First-principles data

| Formula | Space group | Case | Method | Remark | Result | lab value |
|---|---|---|---|---|---|---|
| Ta2O5 (tantalum pentoxide) | Cmmm | S at the O position (site 3 of 3), 1 out of 30 | PBEsol0+SOC | - | theoretical widest gap near the Fermi level 3.406 eV; theoretical gap between filled and empty levels 3.406 eV | Ta2O5 (phase not stated): band gap = 4.0 eV (n-type) |
| CN | Pnnm | - | DSH | - | theoretical widest gap near the Fermi level 5.977 eV; theoretical gap between filled and empty levels 5.977 eV | - |
| Cd2HgZnS4 | P1 | - | DFT-HSE06 | - | theoretical widest gap near the Fermi level 1.697 eV; theoretical gap between filled and empty levels 1.697 eV | - |
| double perovskite barium indium tantalate | - | Sc at the Ba position, 1 out of 8 | DFT-HSE06 | doubtful | theoretical widest gap near the Fermi level 4.099 eV; theoretical gap between filled and empty levels 1.358 eV; net spin moment of the cell 1 μB; largest spin moment on one atom 0.506 μB | - |
| stannite CdCu2SiTe4 | I-42m | Hg at the Cd position, 1 out of 4 | RS-DDH | - | theoretical widest gap near the Fermi level 0.833 eV; theoretical gap between filled and empty levels 0.833 eV | - |
| Cd3S2Se | Fdd2 | - | DFT-HSE06 | - | theoretical widest gap near the Fermi level 1.867 eV; theoretical gap between filled and empty levels 1.867 eV | - |
| Sn3GeO8 | Cm | neutral Ge-on-Sn antisite (site 3 of 3), 36-atom cell | DD-r2SCANH | - | theoretical widest gap near the Fermi level 5.218 eV; theoretical gap between filled and empty levels 5.218 eV | - |
| TiZr3S8 | - | P at the S position (next to 1 Ti and 2 Zr) in a sheet, 1 out of 24 | BEEF-vdW | - | theoretical widest gap near the Fermi level 0.708 eV; theoretical gap between filled and empty levels 0.000 eV | - |
| Ag2RbCs3P2 | Pm | neutral missing P atom (9-fold site), 32-atom supercell | DFT-HSE06 | - | theoretical widest gap near the Fermi level 1.269 eV; theoretical gap between filled and empty levels 0.000 eV | - |
| YInO3 (yttrium indium oxide) | P63cm | - | DFT-HSE06 | - | theoretical widest gap near the Fermi level 3.566 eV; theoretical gap between filled and empty levels 3.566 eV | band gap = 3.8 eV (powder, diffuse reflectance edge) |
| SrIn2SnO6 | R3 | Ca substituting for Sr, 1 in 4 | B1WC | - | theoretical widest gap near the Fermi level 2.835 eV; theoretical gap between filled and empty levels 2.835 eV | - |
| anosovite-type tantalum(V) nitride | - | Re at the Ta position (site 2 of 2), 1 out of 18 | DFT-HSE06 | doubtful | theoretical widest gap near the Fermi level 1.098 eV | - |